Computed values

D03 Fe3Ga in Fm-3m | optB86b-vdW | net magnetic moment 1.50 μB per atom
T′-Nd2CuO4 in I4/mmm | vdW-DF-cx (remark: 4f moments left out) | net magnetic moment 0.00 μB per atom
Th3Si2 in P4/mbm | MS2 | net magnetic moment 0.00 μB per atom
L21 Co2FeGa | PBE+D3 | net magnetic moment 1.25 μB per atom [experimental value: net moment = 1.26 μB/atom]
monoclinic potassium ytterbium tungstate | LAK | net magnetic moment 0.08 μB per atom
CoTiO3 in R-3 | r2SCAN+rVV10 (remark: in its own antiferromagnetic order) | net magnetic moment 0.00 μB per atom
thiospinel zinc thiochromite | vdW-DF3-opt2 (remark: in its own antiferromagnetic order) | net magnetic moment 0.00 μB per atom [experimental value: saturation moment per atom = 0.8571 μB (single crystal, in a saturating field, 1.5 K, pulsed-field magnetisation)]
garnet-type Co3Al2Si3O12 | BLYP (remark: in its own antiferromagnetic order) | net magnetic moment 0.00 μB per atom
H-phase Ti2AlC | revTPSS | net magnetic moment 0.00 μB per atom
C15 LuRh2 in Fd-3m | RPBE | net magnetic moment 0.00 μB per atom
Fe2BP3O12 in P63/m | DFT (PBEsol) (remark: in its own antiferromagnetic order) | net magnetic moment 0.00 μB per atom
ZnCr2Se4 in Fd-3m | B3LYP | net magnetic moment 0.86 μB per atom [experimental value: saturation moment per atom = 0.8571 μB (spinel, 2 K, magnetisation)]